DFT results

* ordered ZnS0.5Se0.5 (space group R3m, No. 160): PET-OMat-S+D3(BJ) (machine-learned potential) V/N 21.0 Å^3/atom
* Sr4As2O (space group I4/mmm, No. 139): HSE06@PBE calculated energy band gap 1.92 eV
* CrWN2 (space group Pmm2, No. 25), ε_[010] = -2%, uniaxial: revPBE density of states within about 0.2 eV of the Fermi energy 0.610 states/eV per atom, average electron speed at the Fermi level 3.389 10⁵ m/s
* VNiAg (space group Imm2, No. 44): PET-OMat-S (machine-learned potential) bulk modulus 147 GPa
* Li4InH4 (space group I4/m, No. 87): DFT (PBEsol) V/N 10.4 Å^3/atom
* YSc2InN4 (space group I4/mmm, No. 139), ε_[110] = -2.4%, uniaxial: DFT (PBEsol) m_e* 0.30 m0
* La4Y2O9 (space group R3, No. 146): DFT (PBEsol) V/N 15.1 Å^3/atom
* BiInSe3, 2D sheet, ε_biax = +0.75% in plane: DFT (PBEsol) calculated energy band gap 1.03 eV
* ZrTi3NbN5 (space group I4mm, No. 107), under biaxial strain of -3% in the (001) plane: DFT-LDA density of states within about 0.2 eV of the Fermi energy 0.336 states/eV per atom
* Mg2CdZn3O6 (space group P3m1): DFT (PBE) m_e* 0.21 m0
* ReO3-type WO3, under biaxial strain of +3% in the (001) plane: DFT (PBEsol) E_strain 46.90 meV per atom, avg. in-plane stress (+ = tension) 17.19 GPa
* ordered Mg0.5Hg0.5S5 (space group C2/m, No. 12): HSE06 hybrid DFT calculated minimum direct energy gap 0.945 eV
* Cu3NbSe2S2 (space group Cmm2), -1% biaxial strain in the (001) plane: MACE-MPA-0 (machine-learned potential) E_strain 1.299 meV per atom, avg. in-plane stress (+ = tension) -0.945 GPa
* PdAuSn2 (space group P-3m1, No. 164): PET-OMat-S (machine-learned potential) V/N 22.2 Å^3/atom
* ordered Ge0.5Si0.5O2 (space group P2_1, No. 4), +3% biaxial strain parallel to (001), zero out-of-plane strain: HSE06@PBE calculated energy band gap 6.22 eV
* Mg2CrMoO8 (space group Amm2, No. 38): r2SCAN meta-GGA (remark: doubtful: it includes the strain energy of another functional's geometry) formation energy from the elements -2.38 eV atom⁻¹
* ordered WS0.5Se1.5 (space group P3m1, No. 156): r2SCAN+D3(BJ) energy difference ΔE with respect to the Pmn21 ordered configuration 3.707 meV per atom
* CuPt-ordered InGaSb2 (space group R3m): r2SCAN+D4 (remark: doubtful: it includes the strain energy of another functional's geometry) formation energy from the elements -0.19 eV atom⁻¹
* IrLi3N (space group Pm-3m, No. 221): SevenNet-0 (machine-learned potential) (remark: without LO-TO splitting) maximum zone-center phonon frequency (no LO-TO splitting) 806 cm-1
* Rb3TaO8 (space group I-42m): DFT-LDA V/N 15.3 Å^3/atom; vs experiment: volume 16.76 Å³/atom (diffraction)
* ordered Sn0.125Si0.375Ge0.5 (space group Pmm2, No. 25): GFN1-xTB (tight binding) V/N 24.1 Å^3/atom
* SrFe2PbO6 (space group P4/mmm, No. 123), P = 4 GPa: DFT-LDA volumetric change -2.145 %
* BaMnPAs (space group I4/mmm, No. 139): DFT (PBEsol) formation energy from the elements -0.74 eV atom⁻¹
* Gd4PtPb (space group F-43m, No. 216): PBE+U formation energy from the elements -0.60 eV atom⁻¹
* ordered Mg0.25Cd0.25Zn0.5S (space group Pm, No. 6): PET-MAD-S 1.6 (machine-learned potential) lowest Γ-point phonon frequency excluding acoustic modes (imaginary reported as negative) 57.98 cm-1
* Mg2ZnSn2 (space group P2/c, No. 13): r2SCAN meta-GGA V/N 23.8 Å^3/atom
* tetragonal PbTiO3, under biaxial strain of -2% in the (110) plane: DFT (PBEsol) (remark: doubtful) m_e* 0.72 m0
* B2 VRu, under biaxial strain of +1% in the (001) plane: DFT (PBE) (remark: without LO-TO splitting) maximum zone-center phonon frequency (no LO-TO splitting) 67 cm-1
* ordered AlAs0.5Sb0.5 (space group R3m, No. 160), shear strain of +3.6% between the [0001] and [1-100] directions: DFT (PBE) E_strain 3.113 meV per atom, shear stress τ 1.024 GPa
* LiAu2 (space group P-3m1, No. 164), under biaxial strain of +1.2% in the (0001) plane: DFT (PBEsol) density of states within about 0.2 eV of the Fermi energy 0.255 states/eV per atom, average electron speed at the Fermi level 11.82 10⁵ m/s, avg. in-plane stress (+ = tension) 3.489 GPa
* InBSb2 (space group P-4m2, No. 115), ε_[001] = -1.5%, uniaxial: DFT (PBEsol) (remark: doubtful) density of states within about 0.2 eV of the Fermi energy 0.117 states/eV per atom
* PbPtAs2 (space group R3m, No. 160), P = 4 GPa: BLYP V/N 27.7 Å^3/atom